| Crystal | Space group | System | Functional | Computed band gap [eV] | observed |
|---|---|---|---|---|---|
| Cu<sub>3</sub>Al | P2<sub>1</sub>/m, #11 | (010) surface, 5.4-Å-thick slab | r2SCAN | 0.0 | - |
| PdSeS | P2<sub>1</sub>3, #198 | - | PBE | 0.0 | PdSeS (alloy, Pbca): band gap 0.65 eV |
| Ta<sub>2</sub>AsPO<sub>10</sub> | C2, #5 | - | r²SCAN+rVV10 | 4.2 | - |
| NbWC | P3m1, #156 | (11-20) surface, 4.6-Å-thick slab | LDA | 0.0 | - |